DFT results

compound	symmetry	system	method	remark	result	experiment
ScSCl	Pmmn, no. 59	Zr_Sc, 1 of 8 replaced	HSE06+D3(BJ)	-	calculated largest Eg near the Fermi energy 2.643 eV; calculated energy gap between occupied and unoccupied states 0.000 eV	-
CaPdF4	I4/mcm, no. 140	Sr_Ca, 1 of 4 replaced	evGW@r2SCAN	doubtful	calculated largest Eg near the Fermi energy 6.265 eV	-
potassium chromite (KCrO2)	C2/m, no. 12	-	HSE06	-	calculated largest Eg near the Fermi energy 4.765 eV; calculated energy gap between occupied and unoccupied states 4.765 eV; largest local magnetic moment (spin contribution) 2.873 μB	-
Ca3Lu4O9	R3	-	r2SCAN	-	calculated largest Eg near the Fermi energy 4.154 eV; calculated energy gap between occupied and unoccupied states 4.154 eV	-
MgBi2O6	P42/mnm, no. 136	Co_Bi, 1 of 8 replaced	HSE06	-	calculated largest Eg near the Fermi energy 0.866 eV; calculated energy gap between occupied and unoccupied states 0.866 eV; total spin moment per cell 2 μB; largest local magnetic moment (spin contribution) 1.610 μB	undoped MgBi2O6 (trirutile, P42/mnm): band gap 1.66 eV (powder, UV-Vis diffuse reflectance)
silica (SiO2)	Pmma, no. 51	neutral V_Si (site 2 of 2), periodic cell with 36 atoms	HSE06	-	calculated largest Eg near the Fermi energy 3.052 eV; calculated energy gap between occupied and unoccupied states 2.997 eV; total spin moment per cell 4 μB; largest local magnetic moment (spin contribution) 0.757 μB	undoped SiO2 (amorphous, fused silica): band gap 8.9 eV
Rb4PbBr6	R-3c	Se substituting for Br, 8.33% Se	HSE12	-	calculated largest Eg near the Fermi energy 3.076 eV; calculated energy gap between occupied and unoccupied states 1.555 eV; total spin moment per cell 1 μB; largest local magnetic moment (spin contribution) 0.471 μB	-
GaAlS3	Cmc21, no. 36	neutral V_Al, periodic cell with 30 atoms	HSE06+D3(BJ)	-	calculated largest Eg near the Fermi energy 2.497 eV; calculated energy gap between occupied and unoccupied states 0.273 eV; total spin moment per cell 3 μB; largest local magnetic moment (spin contribution) 0.561 μB	-